Calculated properties

Compound	Symmetry	System	Functional	V/N [Å^3/atom]	expt.
ScPS4 (scandium thiophosphate)	No. 2	-	r2SCAN+rVV10	22	-
Bi2Pd2Pt7Te6	No. 160	-	r2SCAN+rVV10	22	-
LiSrAl4O6N	No. 159	-	r2SCAN	12	-
SrPd6Sn	No. 123	-	r2SCAN	17	-
CaLa3H11	Pm-3m	-	r2SCAN	12	-
Nb2SnSb3	No. 8	-	r2SCAN	23	-
PbFCl-type barium bromide fluoride	-	-	r2SCAN+rVV10	25	volume = 25.20 Å³/atom (diffraction)
Rb2ZrO2S	No. 63	-	r2SCAN+rVV10	23	-
BaYPt2	No. 59	-	r2SCAN	26	-
BaYCuPo3	No. 63	-	r2SCAN+rVV10	33	-
Y2CuO2Cl3	P21/m	no spin	r2SCAN+rVV10	19	-
BaZnCl4	No. 60	-	r2SCAN+rVV10	28	volume = 28.37 Å³/atom (diffraction)
CsBiCo2O6	No. 148	-	r2SCAN	17	-
BaPb4Cl10	No. 166	-	r2SCAN+rVV10	29	-
NbI2 (niobium(II) iodide)	No. 216	-	r2SCAN	30	-
ScZrSb	No. 139	-	r2SCAN+rVV10	23	-
BeGa2O4	No. 227	-	r2SCAN	9	-
NiRhSi	P-62m	-	r2SCAN	12	-
Cu2Al2SeS3	No. 6	-	r2SCAN+rVV10	19	-
Na3AgO2	No. 72	-	r2SCAN	14	volume = 14.68 Å³/atom (diffraction)
CrIr3	No. 221	-	PBE	14	-
FeNiAl2	Fm-3m	-	r2SCAN	12	-
IrBe	No. 221	-	PBE	11	-
NiSi3P	P-3m1	-	r2SCAN	17	-